Computed values

SevenNet-l3i5 (machine-learned potential) gives KHgBiF6 [P-6] a Hill-averaged shear modulus GH of 11.06 GPa, a Young's modulus (Voigt–Reuss–Hill average) of 31.39 GPa, a VRH Poisson's ratio of 0.419, a polycrystalline longitudinal sound velocity of 3.359 km/s, a transverse sound velocity vt of the polycrystalline aggregate of 1.257 km/s and a ΘD (elastic) of 172.9 K.
PBEsol gives YScIn6 [P4/mmm, No. 123] an elastic stiffness coefficient c33 of 112.8 GPa, an elastic stiffness coefficient c44 of 37.06 GPa, a VRH Poisson's ratio of 0.251, a polycrystalline longitudinal sound velocity of 3.987 km/s, a transverse sound velocity vt of the polycrystalline aggregate of 2.299 km/s and a ΘD (elastic) of 266.2 K.
MS0 gives Sn2GeSi5 [Cmm2] a computed electronic band gap of 0.6 eV.
HSE06 predicts that Ti2AlN [P63/mmc] (+1% biaxial strain in the (0001) plane, other dimensions held) has a computed electronic band gap of 0.0 eV. Experimentally, unstrained Ti2AlN (MAX phase, P63/mmc) has a band gap of 0 eV (a metal, no gap).
PET-OMAD-S (machine-learned potential) predicts that T′-La2CuO4 [I4/mmm] (-1% biaxial strain in the (001) plane) has an average volume per atom of 14 Å³ per atom. In experiments on unstrained La2CuO4 (Cmce), the volume is 13.63 Å³/atom (diffraction).
HSE06 gives CuAu-ordered InCuS2 an average volume per atom of 22 Å³ per atom. When InCuS2 (I-42d) is measured, the volume is 21.20 Å³/atom (diffraction).
r²SCAN+D3(BJ) predicts that YHBr2 [P63/mmc, No. 194] (+2.4% biaxial strain in the (0001) plane) has a total energy per atom referenced to zero strain of 9.258 meV per atom and a mean in-plane stress (negative in compression) of 2.676 GPa.
HSEsol gives Mg5CdPt4Au2 [I4/mmm, No. 139] (at 5 GPa) a computed electronic band gap of 0.0 eV.
r2SCAN predicts that BaAs2N [C2/m, No. 12] has an average distance from the N site to its 3 nearest neighbors of 1.803 Å.
PBEsol gives LaLuInF7 [Amm2, No. 38] an electron effective mass m* of 1.06 mₑ.
PET-OMat-S (machine-learned potential) gives RbMgP [P4/nmm, No. 129] an average volume per atom of 27 Å³ per atom.
LDA gives MoNi2 [Fd-3m, No. 227] an E_form of 0.0 eV/atom.
PET-OMAD-S (machine-learned potential) gives MnCo [P-6m2, No. 187] an elastic stiffness coefficient c44 of 134.6 GPa, a VRH Poisson's ratio of 0.298, a polycrystalline longitudinal sound velocity of 7.085 km/s, a transverse sound velocity vt of the polycrystalline aggregate of 3.802 km/s and a ΘD (elastic) of 586.6 K.
HSE12 gives Ba2SnO4 [Pbam] (on the lattice of Ba2PtO4) a lowest zone-centre optic mode frequency (negative when imaginary) of 68.10 cm^-1.
r²SCAN-L predicts that SrAg3Ga [I4mm, No. 107] has an average volume per atom of 23 Å³ per atom.
SevenNet-l3i5 (machine-learned potential) gives LaAuSeTe [R-3m, No. 166] an E_form of -1.2 eV/atom.
EAM (force field) predicts that FeNi4 [Immm, No. 71] (+1.5% biaxial strain in the (100) plane) (remark: without LO-TO splitting) has an ω_max(Γ) of 365 cm^-1.
HSE06 predicts that InGa3Sb2 [P-3m1] has an E_form of 0.1 eV/atom.
HISS predicts that V2Al [Cmcm] has an average volume per atom of 14 Å³ per atom.
r2SCAN gives Y3InS6 [R3, No. 146] an E_form of -2.0 eV/atom.
LDA gives Ag2HfBr6 [P-31m, No. 162] a computed electronic band gap of 1.7 eV.
r2SCAN predicts that Y2Co2In [Immm, No. 71] (on the lattice of Y2Ir2In) has a computed electronic band gap of 0.0 eV.
LDA gives MgTi3N [Pm-3m, No. 221] (on the lattice of MgZr3N) a computed electronic band gap of 0.0 eV.
r2SCAN gives HgO [P3221] a zero-frequency electronic refractive index (directional average) of 2.315. In experiments on HgO (phase not stated), the refractive index is 2.37 (at 589 nm, lower of two listed values).